{"compound": "NbMoSe2S2", "space_group": "P3m1", "system": "ordering with P3m1 symmetry, 40% of pairs unlike", "method": "PBE+D3(BJ)", "lattice constant a [Å]": 3.286, "lattice constant c [Å]": 12.26, "density [g/cm³]": 5.953, "mean distance to the nearest neighbour [Å]": 2.475}
{"compound": "MoReTe4", "space_group": "P-6m2", "system": "under 4 GPa pressure", "method": "rev-vdW-DF2", "lattice constant a [Å]": 3.495, "lattice constant c [Å]": 13.31, "density [g/cm³]": 9.348, "mean distance to the nearest neighbour [Å]": 2.710}
{"compound": "half-Heusler TiPtGe", "space_group": "F-43m", "method": "GGA-PBE", "lattice constant a [Å]": 5.988, "density [g/cm³]": 9.763, "mean distance to the nearest neighbour [Å]": 2.593, "observed": "a = 5.935 Å (powder, diffraction)"}
{"compound": "Mn3RhN", "space_group": "Pm-3m", "system": "under 12 GPa pressure", "method": "DFT-LDA", "lattice constant a [Å]": 3.638, "density [g/cm³]": 9.714, "mean distance to the nearest neighbour [Å]": 1.970, "shortest distance from Mn to its first shell of neighbours [Å]": 1.819, "longest distance from Mn to its first shell of neighbours [Å]": 1.819, "change in volume [%]": -3.216}
{"compound": "KNaFeF4", "space_group": "I4mm", "system": "+2% uniaxial strain along [001]", "method": "GGA-PBEsol", "lattice constant a [Å]": 4.109, "lattice constant c [Å]": 12.34, "density [g/cm³]": 3.091, "mean distance to the nearest neighbour [Å]": 2.140, "shortest distance from K to its first shell of neighbours [Å]": 2.467, "longest distance from K to its first shell of neighbours [Å]": 2.919}
{"compound": "ScIn2Bi2As", "space_group": "P-6m2", "method": "PBE+D3(BJ)", "lattice constant a [Å]": 4.663, "lattice constant c [Å]": 11.04, "density [g/cm³]": 6.130, "mean distance to the nearest neighbour [Å]": 2.744}
{"compound": "ordered Cd0.6Zn0.4Se", "space_group": "R3m", "system": "biaxial ε_∥ = +0.5%, (11-20) plane", "method": "r2SCAN meta-GGA", "lattice constant a [Å]": 4.204, "lattice constant c [Å]": 52.21, "density [g/cm³]": 5.407, "mean distance to the nearest neighbour [Å]": 2.549, "shortest distance from Se to its first shell of neighbours [Å]": 2.450, "longest distance from Se to its first shell of neighbours [Å]": 2.656}
{"compound": "CaFe2PAs", "space_group": "I4mm", "method": "GGA-PBEsol", "lattice constant a [Å]": 3.856, "lattice constant c [Å]": 9.981, "density [g/cm³]": 5.766, "mean distance to the nearest neighbour [Å]": 2.370}
{"compound": "Ca5V4NiO15", "space_group": "P-3m1", "method": "PBE+U", "lattice constant a [Å]": 5.422, "lattice constant c [Å]": 11.39}
{"compound": "NbWO4", "space_group": "Cmmm", "method": "GGA-PBE", "lattice constant a [Å]": 7.036, "lattice constant b [Å]": 7.095, "lattice constant c [Å]": 2.794, "density [g/cm³]": 8.111, "mean distance to the nearest neighbour [Å]": 2.006, "shortest distance from Nb to its first shell of neighbours [Å]": 2.052}
{"compound": "Pt3NiGe2Si2", "space_group": "Pm", "method": "GGA-PBEsol", "lattice constant a [Å]": 5.575, "lattice constant b [Å]": 3.570, "lattice constant c [Å]": 5.942, "density [g/cm³]": 11.87, "mean distance to the nearest neighbour [Å]": 2.411, "β of the conventional cell [°]": 90.37}
{"compound": "ordered ZnS0.5Te0.5", "space_group": "R3m", "system": "+2.25% axial strain in the [0001] direction", "method": "GGA-PBE", "lattice constant a [Å]": 4.090, "lattice constant c [Å]": 20.60, "density [g/cm³]": 4.847, "mean distance to the nearest neighbour [Å]": 2.451, "shortest distance from Zn to its first shell of neighbours [Å]": 2.368, "longest distance from Zn to its first shell of neighbours [Å]": 2.693}
{"compound": "SrCaTi2O6", "space_group": "Cmcm", "system": "biaxial ε_∥ = +1%, (001) plane", "method": "GGA-PBE", "lattice constant a [Å]": 7.865, "lattice constant b [Å]": 7.876, "lattice constant c [Å]": 7.756, "density [g/cm³]": 4.416, "mean distance to the nearest neighbour [Å]": 2.091, "shortest distance from O to its first shell of neighbours [Å]": 1.967}
{"compound": "β-Si3N4", "system": "+3% axial strain in the [0001] direction", "method": "GGA-PBEsol", "lattice constant a [Å]": 7.583, "lattice constant c [Å]": 2.998, "density [g/cm³]": 3.120, "mean distance to the nearest neighbour [Å]": 1.737, "shortest distance from Si to its first shell of neighbours [Å]": 1.733, "longest distance from Si to its first shell of neighbours [Å]": 1.762, "observed": "unstrained Si3N4 (β, P63/m): a = 7.602, c = 2.907 Å, density = 3.187 g/cm³ (theoretical density from lattice)"}
{"compound": "Ca3In", "space_group": "Fm-3m", "system": "biaxial ε_∥ = +1.5%, (111) plane", "method": "GGA-PBEsol", "lattice constant a [Å]": 7.998, "density [g/cm³]": 3.053, "mean distance to the nearest neighbour [Å]": 3.410, "shortest distance from In to its first shell of neighbours [Å]": 3.401, "longest distance from In to its first shell of neighbours [Å]": 3.484, "strain normal to the (111) plane [%]": -0.416, "observed": "unstrained Ca3In (Fe3Al type (D0_3), Fm-3m): a = 7.86 Å"}
{"compound": "ordered Al0.5In1.5O3", "space_group": "R3", "method": "GGA-PBE", "lattice constant a [Å]": 5.392, "lattice constant c [Å]": 14.26, "density [g/cm³]": 6.485, "mean distance to the nearest neighbour [Å]": 2.017, "shortest distance from O to its first shell of neighbours [Å]": 1.935, "longest distance from O to its first shell of neighbours [Å]": 2.309}